{"compound": "Ir2Ni8Zn", "space_group": "No. 12", "method": "r²SCAN+rVV10", "average DOS within approximately ±0.4 eV of the Fermi level [states/eV per atom]": 1.437}
{"compound": "CaCuBi", "space_group": "Pnma", "system": "(010) surface, 4.6 Å film", "method": "HSE06", "remark": "doubtful: it includes the strain energy of another functional's geometry", "γ_surf [J/m^2]": 0.73}
{"compound": "MgZrGa6", "space_group": "No. 123", "system": "neutral Mg-site vacancy, 32-atom cell, μ_i = μ_i(pure element)", "method": "HSE06", "remark": "doubtful: it includes the strain energy of another functional's geometry", "formation energy [eV]": 0.11}
{"compound": "Pt3Au (110) surface", "space_group": "No. 47", "system": "film 11.4 angstroms in thickness", "method": "TASK", "average DOS within approximately ±0.2 eV of the Fermi level [states/eV per atom]": 1.425}
{"compound": "AgCd2AlS4", "space_group": "I-42m", "method": "r2SCAN", "V/N [A^3/atom]": 23.3}
{"compound": "CrRh2Sn", "space_group": "No. 139", "system": "Bi substituting for Sn, 1/8 substitution", "method": "rMS-RPBEl", "average DOS within approximately ±0.4 eV of the Fermi level [states/eV per atom]": 0.431, "spin polarization ratio near the Fermi energy [%]": 1.12, "total spin moment per cell [μ_B]": 0.213, "highest spin moment of any atom [μ_B]": 3.023}
{"compound": "Sn2MnTe4 (100) surface", "space_group": "No. 12", "system": "film 6.8 angstroms in thickness", "method": "r2SCAN", "net spin moment [μ_B/atom]": 0.50}
{"compound": "La2NiPdZn", "space_group": "No. 8", "method": "optB88-vdW", "V/N [A^3/atom]": 22.0}
{"compound": "Ta2RuCo5", "space_group": "No. 65", "system": "Ni substituting for Ru, 1/4 substitution", "method": "r2SCAN", "a-axis length [Å]": 7.285, "cell length b [Å]": 7.284, "lattice parameter c [Å]": 3.642, "average bond length at the dopant site (12 nearest neighbors) [Å]": 2.563, "volume change per atom [%]": -0.946}
{"compound": "Hf2V2C3", "space_group": "C2/m", "method": "PBEsol", "bulk modulus [GPa]": 216}
{"compound": "La2Rh2Pd (100) surface", "space_group": "No. 127", "system": "film 11.0 angstroms in thickness", "method": "PBEsol", "average DOS within approximately ±0.2 eV of the Fermi level [states/eV per atom]": 0.415}
{"compound": "rock salt PbTe", "system": "vanadium substituting for Pb, 1/16 substitution", "method": "HSE06", "calculated largest gap near E_F [eV]": 1.364, "calculated E_LUMO − E_HOMO [eV]": 1.364, "total spin moment per cell [μ_B]": 3, "highest spin moment of any atom [μ_B]": 2.686, "measured": "undoped PbTe (rock salt, Fm-3m): band gap 0.32 eV (300 K)"}
{"compound": "KYGeS4", "space_group": "No. 4", "system": "neutral S-site vacancy (site 1 of 4), calculated in a cell of 28 atoms", "method": "mBJ", "calculated largest gap near E_F [eV]": 2.814, "calculated E_LUMO − E_HOMO [eV]": 2.814, "measured": "undoped KYGeS4 (P21): band gap 3.15 eV"}
{"compound": "1T-TiSSe", "system": "2D sheet, 3L", "method": "rev-vdW-DF2", "remark": "doubtful", "electron work function [eV]": 5.66}
{"compound": "ordered Pb3CdSe0.5Te3.5", "space_group": "No. 6", "system": "neutral Cd-site vacancy (next to 6 Te), calculated in a cell of 32 atoms", "method": "AK13", "calculated largest gap near E_F [eV]": 0.983, "calculated E_LUMO − E_HOMO [eV]": 0.000}
{"compound": "ordered In0.5Ga1.5NAs (11-20) surface", "space_group": "No. 160", "system": "film 3.6 angstroms in thickness", "method": "HSE06", "calculated E_gap [eV]": 2.45}
{"compound": "Ag2RhBr6", "space_group": "No. 162", "system": "2D sheet, 2L", "method": "mBEEF", "average DOS within approximately ±0.2 eV of the Fermi level [states/eV per atom]": 1.060}
{"compound": "Ga2TeSe", "space_group": "P63mc", "system": "sheet, 2 layers", "method": "rev-vdW-DF2", "directionally averaged hole effective mass (harmonic mean) [mₑ]": 0.205}
{"compound": "VCr2Mn3", "space_group": "P4/mmm", "method": "SG4", "average DOS within approximately ±0.4 eV of the Fermi level [states/eV per atom]": 1.336}
{"compound": "Mg3Ga2Al (010) surface", "space_group": "No. 72", "system": "film 7.1 angstroms in thickness", "method": "r²SCAN+SOC", "average DOS within approximately ±0.2 eV of the Fermi level [states/eV per atom]": 0.397}
{"compound": "BaRhIn2", "system": "(001)-oriented film, ≈8-Å-thick layer", "method": "PBEsol", "a-axis length [Å]": 4.465, "cell length b [Å]": 11.29, "average nearest-neighbor distance [Å]": 2.768, "out-of-plane distance between the outermost atoms [Å]": 6.818}
{"compound": "AgZnPO4", "space_group": "No. 82", "method": "SCAN+rVV10", "electron effective mass m* [mₑ]": 0.43}
{"compound": "rock-salt YSe", "space_group": "Fm-3m", "system": "Te substituting for Se, 1 in 27", "method": "PBEsol", "average DOS within approximately ±0.4 eV of the Fermi level [states/eV per atom]": 0.455}
{"compound": "VAu7Cu8", "space_group": "No. 139", "system": "mid pair", "method": "LDA", "remark": "doubtful", "total spin moment per cell [μ_B]": 4.793}
{"compound": "K3Sb2 (110) surface", "space_group": "No. 15", "system": "film 12.9 angstroms in thickness", "method": "r2SCAN", "electron work function [eV]": 2.47}
{"compound": "CaNiO3 (100) surface", "space_group": "No. 140", "system": "film 5.0 angstroms in thickness", "method": "HSE06", "net spin moment [μ_B/atom]": 0.00}
{"compound": "Zr3CoGe2", "space_group": "No. 62", "method": "PBEsol", "average DOS within approximately ±0.4 eV of the Fermi level [states/eV per atom]": 0.729}
{"compound": "MgCd5Te6", "space_group": "P2", "system": "In substituting for Cd (site 3 of 3), 1 in 10", "method": "mBEEF", "remark": "doubtful", "total spin moment per cell [μ_B]": 0.492, "highest spin moment of any atom [μ_B]": 0.133}
{"compound": "Hf2AlB6 (10-10) surface", "space_group": "No. 191", "system": "film 4.6 angstroms in thickness", "method": "HSE06", "calculated E_gap [eV]": 0.00}
{"compound": "ScGa2AlO6 (001) surface", "space_group": "No. 15", "system": "film 5.2 angstroms in thickness", "method": "HISS", "remark": "doubtful: it includes the strain energy of another functional's geometry", "γ_surf [J/m^2]": 1.28}
{"compound": "YAsTe", "space_group": "No. 129", "system": "neutral Y-site vacancy, calculated in a cell of 48 atoms", "method": "r²SCAN+SOC", "remark": "doubtful: the cells may differ in a second way, such as a distortion that only some of them made, so their differences needn't come from the stated change", "average DOS within approximately ±0.4 eV of the Fermi level [states/eV per atom]": 0.336}
{"compound": "NbMo5Ir2", "space_group": "No. 115", "system": "neutral Nb-site vacancy, calculated in a cell of 32 atoms", "method": "r2SCAN", "mean radial shift ⟨Δr⟩ of the defect's first neighbours (negative if inward) [Å]": -0.073, "maximum change in position of a host atom [Å]": 0.158}